MnCoAs(112) slab (Pnma, orthorhombic) / r²SCAN / work function Φ: 4.36 eV
Hf2TiO6 (Pbcn, orthorhombic) / HSE / computed minimum direct energy gap: 5.14 eV / computed E_gap with SO coupling: 5.13 eV
Sn3Te2Se (P-3m1, trigonal) / r2SCAN+rVV10 / density ρ: 6.39 g/cm³ / formation energy ΔEcp relative to the most competing phases: 19 meV/atom / cohesion energy: 3.35 eV atom⁻¹ / total DOS at the Fermi energy: 0.01 per eV per atom
Ho3P2S (Immm, orthorhombic) / r²SCAN / ħω_p (r²SCAN): 4.60 eV / line resistivity at 8 nm linewidth and 300 K (square cross-section, r2SCAN): 29.4 μΩ·cm / r2SCAN electron-phonon resistivity at 77 K in the Ziman approximation: 2.00 μΩ·cm / Drude relaxation time at room temperature (r2SCAN): 16.1 fs / temperature coefficient of the phonon-limited resistivity at room temperature: 0.377 % per K / ρ_max/ρ_min over crystal directions in r2SCAN: 1.07
La2C2Te (C2/c, monoclinic) / Boltzmann equation in r2SCAN (remark: without scattering by electrons; metallic, and in good metals electrons carry most of the heat; the lattice part leaves out scattering by electrons, so may be too high) / max-to-min anisotropy ratio of the phonon thermal conductivity at room temperature from r²SCAN BTE calculations: 1.82 / minimum principal component of κph(300 K) from the BTE at the r²SCAN level: 2.50 W m⁻¹ K⁻¹ / direction-averaged lattice contribution to the thermal conductivity at room temperature from Boltzmann transport theory at the r2SCAN level: 3.29 W m⁻¹ K⁻¹ / mean phonon thermal conductivity κph at room temperature and 20 nm grain size calculated with the r2SCAN functional: 1.79 W m⁻¹ K⁻¹
K2ZnS2 (Ibam, orthorhombic) / r²SCAN / maximum directional lattice thermal conductivity at room temperature from the Boltzmann transport equation with r2SCAN: 2.32 W m⁻¹ K⁻¹
CaCoN (P4_2/mmc, tetragonal) / r²SCAN / density ρ: 4.21 g/cm³ / formation energy ΔEcp relative to the most competing phases: -23 meV/atom / cohesion energy: 4.57 eV atom⁻¹
Rh5InAl4 (P4/mmm, tetragonal) / r²SCAN / volume: 13.9 Å^3/atom
MgSi23 (Pm-3n, cubic) / r²SCAN / heat of formation: 0.12 eV atom⁻¹
Rb3Nb(O2)4 (rubidium tetraperoxoniobate) (I-42m, tetragonal) / r2SCANh, of the electrons alone, at long wavelengths / birefringence δ: 0.001 / index of refraction (n): 1.613
Sc3AgS (Cmcm), temperature: 300 / HSE / four-phonon scattering fraction for heat-carrying phonons at room temperature (BTE, HSE06): 6.6 % / Λ50 at room temperature (phonon BTE, HSE06): 16.9 nm
monoclinic lithium metastannate / HSE / computed Eg: 5.19 eV
Mg30MnVO32 (P4/mmm, tetragonal) / Boltzmann equation in r2SCAN+U (remark: without scattering by spins) / lattice thermal conductivity anisotropy κ_max/κ_min at room temperature (r2SCAN+U, BTE): 1.00 / lattice thermal conductivity along the least conductive direction at room temperature (BTE, r2SCAN+U): 32.18 W m⁻¹ K⁻¹ / average lattice thermal conductivity at room temperature (r2SCAN+U): 32.2 W m⁻¹ K⁻¹
Mn5O8 (C2/m) / harmonic phonons (r2SCAN+U, with PBEsol+U's Born charges) / r2SCAN+U frequency of the lowest zone-center optical mode (imaginary reported as negative): 175 cm⁻¹ / mean phonon wavenumber at the r²SCAN+U level: 400 cm⁻¹ / r2SCAN+U ZPE: 74.3 meV/atom / maximum phonon frequency (r2SCAN+U): 718 cm⁻¹ / harmonic volumetric phonon heat capacity ρc_v at 298 K calculated with r²SCAN+U: 2.861 MJ/(m³·K)
Er2CuGe4O12 (P-1, triclinic) / Boltzmann equation in r2SCAN (remark: without scattering by spins) / max-to-min anisotropy ratio of the phonon thermal conductivity at room temperature from r²SCAN BTE calculations: 1.38 / minimum principal component of κph(300 K) from the BTE at the r²SCAN level: 3.51 W m⁻¹ K⁻¹ / r2SCAN direction-averaged lattice thermal conductivity κL at room temperature: 4.25 W m⁻¹ K⁻¹
Hf2O(101) slab (Pnnm, orthorhombic) / r²SCAN / work function Φ: 3.47 eV
Cu2MgSnTe4(121) slab (I-4, tetragonal) / r2SCAN+rVV10 / γ_surf: 0.56 J/m²
Ag3SbO4 (P4_122, tetragonal) / HSE / high-frequency dielectric constant ε∞: 4.89 / minimum optical phonon frequency at q = 0: -12 cm⁻¹ / highest zone-centre vibrational frequency including the LO shift: 654 cm⁻¹
Ca2IrPdP2 (Pmc2_1, orthorhombic) / r²SCAN / bulk modulus K: 96 GPa
Y6CN2 (C2/m, monoclinic) / r2SCAN+rVV10 / heat of formation: -1.01 eV atom⁻¹
InGa7Bi8 (F-43m, cubic) / r2SCAN+rVV10 / density ρ: 7.30 g/cm³ / formation energy ΔEcp relative to the most competing phases: 12 meV/atom / cohesion energy: 2.76 eV atom⁻¹ / total DOS at the Fermi energy: 0.06 per eV per atom
Fe4Co (I4/mmm, tetragonal) / r²SCAN / shear modulus G: 93 GPa / Young's modulus (Y): 240 GPa
Pb3TiO5 (Pmmn, orthorhombic) / MPB, on r2SCAN with the gap of HSE06 / minimum wavelength for anomalous GVD in a waveguide: 715 nm
chalcopyrite AgAlSe2 (I-42d), temperature: 300 / PET-OMAD, anharmonic (SCPH), static frequency at 300 K, on a structure that the potential relaxed and DFT didn't / lowest static optical phonon frequency at Γ (SCPH, ML potential, 300 K): 24 cm⁻¹
Mn2Fe7 (P-3m1, trigonal) / r²SCAN / highest magnetic moment on any atom: 3.51 μ_B / saturation magnetic polarisation Js: 2.71 T / modulus of the electron spin polarization P(EF): 64 % / energy gain of the FM state over the most stable alternative spin configuration: 54 meV per magnetic atom
CsBiO2 (C2/c, monoclinic) / r²SCAN / bulk modulus K: 23 GPa
Hf2CN (R-3m, rhombohedral), pair: C N / a learned potential, in random cells that it relaxed and DFT didn't / chemical ordering energy from an ML potential on its own optimized structures, without DFT reoptimization: 4 meV/atom
SmScO3 (Pnma) / HSE (remark: 4f levels left out) / computed minimum direct energy gap: 6.26 eV / computed E_gap with SO coupling: 6.25 eV [lab value: SmScO3 (Pnma): band gap = 5.55 eV (film, ellipsometry), optical gap = 5.55 eV (from extrapolating the direct absorption edge, at an unstated temperature, by spectroscopic ellipsometry, on a film)]
Sn4P3 (tetratin triphosphide) (R-3m, rhombohedral) / the Boltzmann equation for a metal (r2SCAN, scaled by Ziman's formula, with PBEsol's spin-orbit correction) / Ziman resistivity ρe-ph at T = 77 K (r²SCAN plus SOC correction, if any): 3.66 μΩ·cm
Cu8Be (I4/mmm, tetragonal) / r²SCAN / electrical resistivity of a square nanowire 8 nm wide at room temperature (r2SCAN, with any SOC correction): 10.6 μΩ·cm / electron transport relaxation time τtr at room temperature (Drude model, r2SCAN, incl. any SOC correction): 22.3 fs / Ziman resistivity ρe-ph at T = 77 K (r²SCAN plus SOC correction, if any): 0.44 μΩ·cm / plasma frequency (r2SCAN, with any SOC correction): 8.17 eV / temperature coefficient of the phonon-limited resistivity at room temperature: 0.380 % per K / ratio of worst-direction to best-direction resistivity in r2SCAN, after any SOC correction: 1.08
Ba5SbI4 (I4/m, tetragonal) / r2SCAN+rVV10 / volume: 42.3 Å^3/atom
KAlTe2 (I4/mcm) / r²SCAN / ε∞ (r2SCAN): 5.71